First-principles data

RbFe(O2)(S2O6) (P2/m)
functional: DFT-HSE06
theoretical E_g (direct): 2.47 eV
mass density: 3.03 g/cm³

orthorhombic Nb2Mn4FeB2 (Pmmn)
functional: the learned potential PET-OMATPES, at its own relaxed structure and not DFT's
volume after relaxation with a machine learning potential: 12.89 Å^3/atom
MLIP formation energy (MLIP-relaxed structures): -0.294 eV/atom
MLIP energy above competing phases (MLIP-relaxed structures): 68 meV atom⁻¹

Y2Co3Si5 (C2/c)
functional: DFT-r2SCAN
mass density: 5.62 g/cm³
energy above the convex hull of competing phases: -11 meV atom⁻¹
crystal binding energy relative to isolated atoms: 5.29 eV/atom
DOS(E_F): 0.33 per eV per atom

cubic KU2O6 (Fm-3m)
functional: r²SCAN+U
mean atomic volume: 16.8 Å^3/atom

rhombohedral AgCN (R3m)
functional: DFT-r2SCAN
net magnetic moment μ: 0.00 μ_B/atom

monoclinic RbNaIrO4 (Cm)
functional: DFT-r2SCAN
E_f: -1.13 eV/atom

orthorhombic Ti4CuAl8 (Cmmm)
functional: DFT-r2SCAN
theoretical band-gap energy: 0.00 eV

orthorhombic AlSeBr (Pca21)
functional: HSE06+D3
mean atomic volume: 27.3 Å^3/atom

orthorhombic CoAlVO4 (Imma)
functional: DFT-r2SCAN
E_f: -2.47 eV/atom

C2H6OSe (P-1)
functional: r²SCAN+D4
mean atomic volume: 9.6 Å^3/atom
measured: volume = 10.06 Å³/atom (173 K, diffraction)

rhombohedral AlVMo2O6 (R-3)
functional: r²SCAN+U
remark: the magnetic order is undecided
net magnetic moment μ: 0.20 μ_B/atom

triclinic PH3BrCl3 (P1), NSP calculation
functional: r²SCAN+D4
mean atomic volume: 19.7 Å^3/atom

tetragonal ordered Mg0.5Cd0.5Se0.25S0.75 (P-4m2), ion: Mg, by: vacancy, directions: 1
functional: r²SCAN+rVV10 (on a learned potential's structures, which DFT didn't relax again where its forces were small, with any size correction from that potential's own relaxations)
E_m(V_Mg) along the lowest-barrier path: 0.61 eV

hexagonal MgFe6Ge6 (P6/mmm)
functional: DFT-r2SCAN
mass density: 7.34 g/cm³
energy above the convex hull of competing phases: 25 meV atom⁻¹
crystal binding energy relative to isolated atoms: 4.14 eV/atom
DOS(E_F): 0.25 per eV per atom
measured: density = 7.3 g/cm³

tetragonal Mn2Ni2IrGa5 (P4/mmm)
functional: DFT-r2SCAN
net magnetic moment μ: 0.00 μ_B/atom

rhombohedral Mg3Fe3O8 (R-3m)
functional: DFT-r2SCAN
E_f: -2.17 eV/atom

LiBO2 (Cmc21)
functional: DD-r²SCANH
difference between the lowest direct and fundamental band gaps (E_dir − E_g) in DD-r2SCANH: 0.00 eV

MnNi3Be2 (Cmmm)
functional: DFT-r2SCAN
net magnetic moment μ: 0.84 μ_B/atom

tetragonal LiSiBO4 (I-4)
functional: DFT-r2SCAN
mass density: 2.78 g/cm³
energy above the convex hull of competing phases: 65 meV atom⁻¹
crystal binding energy relative to isolated atoms: 6.11 eV/atom

orthorhombic Sr2FeCuAs2F2 (Pccm)
functional: DFT-r2SCAN
mean atomic volume: 18.3 Å^3/atom

hexagonal KBaYF6 (P-6)
functional: DFT-HSE06
mean atomic volume: 15.2 Å^3/atom

triclinic CaYFe3O8 (P1)
functional: DFT-r2SCAN
largest local moment: 3.78 μB
saturation magnetisation μ_0M_s: 0.00 T
lowest energy among non-FM spin configurations, referenced to FM: -84 meV per magnetic atom

hexagonal LaCo2Ni3 (P6/mmm)
functional: DFT-PBE
E_f: -0.12 eV/atom

KBiF4 (I41/amd)
functional: DD-r²SCANH with spin-orbit coupling
theoretical band-gap energy: 7.18 eV

monoclinic FrFeSe2 (C2/c)
functional: r²SCAN+rVV10
theoretical band-gap energy: 1.17 eV

monoclinic SrAcInO4 (C2/m)
functional: DFT-r2SCAN
mean atomic volume: 16.0 Å^3/atom

tetragonal YNi2Ge3 (I4/mmm)
functional: DFT-r2SCAN
net magnetic moment μ: 0.00 μ_B/atom

rhombohedral Nb2Co2GaSb (R3m)
functional: GLLB-SC
theoretical GLLB-SC direct–fundamental gap difference: 0.00 eV

rhombohedral SrSn2Sb2 (R-3m), temperature: 300
functional: a constant relaxation time in r²SCAN with spin-orbit coupling
Seebeck coefficient S at 300 K and zero doping: -72 μV/K

orthorhombic HfZr2Si3O12 (Fddd)
functional: DFT-r2SCAN
net magnetic moment μ: 0.00 μ_B/atom

monoclinic NbOBr2Cl (C2)
functional: vdW-DF3-opt2
exfoliation energy: 10.2 meV/Å^2

hexagonal Hf9Se (P-6m2)
functional: DFT-r2SCAN
mass density: 12.73 g/cm³
energy above the convex hull of competing phases: 43 meV atom⁻¹
crystal binding energy relative to isolated atoms: 6.21 eV/atom
DOS(E_F): 0.54 per eV per atom